Simulation summary

Task: estimate the GW (G₀W₀@PBEsol) result for BaPbHf2O6 (space group Pmm2).
Answer: calculated direct gap Eg,dir 4.722 eV

Task: estimate the HSE06@PBE result for Ta2Nb4O15 (space group Cm).
Answer: calculated direct gap Eg,dir 4.743 eV

Experimentally, unstrained SiC (cubic, F-43m) has a smallest direct gap of 6.0 eV (300 K).
Q: What does PBE+D3(BJ) give for 10H-SiC (space group P3m1) (uniaxially strained by +2% along [0001])?
A: The calculated direct gap Eg,dir is 3.080 eV.

Task: estimate the r2SCANh result for Hf2ZrS3Se3 (space group P3m1) (-0.75% biaxial strain in the (0001) plane).
Answer: calculated direct gap Eg,dir 1.846 eV

Q: What does HSE06@PBE give for scheelite CaWO4 (-2% equibiaxial strain in (001))?
A: The calculated direct gap Eg,dir is 5.839 eV.

Task: estimate the GGA-PBE result for Zn4S3Se (space group P3m1) (uniaxially strained by +1% along [11-20]).
Answer: calculated direct gap Eg,dir 1.639 eV

Q: What does HSE06@PBE give for PbCaHf2O6 (space group I-42m)?
A: The calculated direct gap Eg,dir is 4.835 eV.

Q: What does GGA-PBEsol give for Sc2O2Se (space group I4/mmm) (under 5 GPa)?
A: The calculated direct gap Eg,dir is 2.063 eV.

Q: What does GW (G₀W₀@PBEsol) give for Li3As (space group Fm-3m)?
A: The calculated direct gap Eg,dir is 3.281 eV.

Q: What does PBE0@PBE give for BaSrCaMgSi2O8 (space group P3m1) (uniaxially strained by -1.5% along [0001])?
A: The calculated direct gap Eg,dir is 7.293 eV.

In experiments on unstrained PdS (P42/m), the band gap is 1.6 eV.
Task: estimate the HSE06 hybrid DFT result for PdS (space group P4_2/mmc) (same cell size and shape as PtS).
Answer: calculated direct gap Eg,dir 1.086 eV

Q: What does PBE0@PBE give for Ba3Sn2 (space group P43212) (-0.5% uniaxial strain along [001])?
A: The calculated direct gap Eg,dir is 1.616 eV.

Task: estimate the GW (G₀W₀@PBEsol) result for AlVO4 (space group I4_1/a).
Answer: calculated direct gap Eg,dir 3.716 eV

Q: What does DFT-LDA give for AlAsS2Se2 (space group P-4) (+2% uniaxial strain along [110])?
A: The calculated direct gap Eg,dir is 1.065 eV.

Experiment gives unstrained WS2 (P63/mmc) a smallest direct gap of 1.97 eV (spectroscopic ellipsometry).
Q: What does GFN1-xTB (tight binding) give for WS2 (space group P63/mmc) (+1.2% biaxial strain in the (0001) plane)?
A: The calculated direct gap Eg,dir is 1.954 eV.

Measurements on AlN (F-43m) find a smallest direct gap of 5.93 eV (film, spectroscopic ellipsometry).
Task: estimate the GW (G₀W₀@PBE) result for layered hexagonal AlN.
Answer: calculated direct gap Eg,dir 4.741 eV

Task: estimate the GGA-PBE result for BaCaYNbO6 (space group F-43m).
Answer: calculated direct gap Eg,dir 2.994 eV

Q: What does HSE06+D3(BJ) give for a sheet of GeSSe (+1% biaxial strain in its plane)?
A: The calculated direct gap Eg,dir is 1.447 eV.

As measured, Al0.75Ga0.25N (alloy, wurtzite, P63mc) has a band gap of 5.25 eV (film, 300 K, deep-UV photoluminescence).
Q: What does PBE+D3(BJ) give for GaAl3N4 (space group P3m1) ((0001) in-plane biaxial strain of -1.5%, no out-of-plane cell relaxation)?
A: The calculated direct gap Eg,dir is 3.669 eV.

Task: estimate the PBE0@PBE result for orthorhombic perovskite CsPbCl3 (same cell size and shape as CsPbBr3).
Answer: calculated direct gap Eg,dir 5.236 eV

Task: estimate the r2SCAN meta-GGA result for rutile-type CoF2 (-2.4% equibiaxial strain in (001)).
Answer: calculated direct gap Eg,dir 1.726 eV

Task: estimate the HSE06@PBE result for InAlPAs (space group R3m) (+2% equibiaxial strain in (0001)).
Answer: calculated direct gap Eg,dir 1.426 eV

In the lab, TiO2 (P42/mnm) shows a smallest direct gap of 3.2 eV (rutile).
Q: What does r2SCAN meta-GGA give for rutile TiO2 (space group P4_2/mnm)?
A: The calculated direct gap Eg,dir is 2.297 eV.

Q: What does PBE0@PBE give for MgCdSe2 (space group R3m)?
A: The calculated direct gap Eg,dir is 2.740 eV.

Q: What does r2SCAN+rVV10 give for In3GaTe2Se2 (space group P3m1) (+1.5% biaxial strain in the (0001) plane, other dimensions held)?
A: The calculated direct gap Eg,dir is 0.354 eV.

Task: estimate the r2SCAN meta-GGA result for K2TiWO6 (space group Amm2).
Answer: calculated direct gap Eg,dir 1.799 eV

Task: estimate the PBE+D3(BJ) result for Ca3AsSb (space group Pm-3m) (uniaxially strained by -2.4% along [110]).
Answer: calculated direct gap Eg,dir 0.425 eV

Q: What does GW (G₀W₀@PBE) give for Mg3SSeTe (space group P3m1) (under 2 GPa)?
A: The calculated direct gap Eg,dir is 2.667 eV.

Q: What does GGA-PBEsol give for SnSi3C4 (space group P-43m) (under 8 GPa)?
A: The calculated direct gap Eg,dir is 1.808 eV.

Task: estimate the PBE+D3(BJ) result for In3GaSe4 (space group P3m1) (+1% biaxial strain in the (10-10) plane).
Answer: calculated direct gap Eg,dir 0.285 eV

Q: What does PBE0 give for calcite-type ZnCO3?
A: The calculated direct gap Eg,dir is 7.510 eV.

Experiment gives In2Te3 (F-43m) a smallest direct gap of 1.14 eV (298 K).
Task: estimate the PBEsol0 result for In2Te3 (space group Imm2).
Answer: calculated direct gap Eg,dir 1.260 eV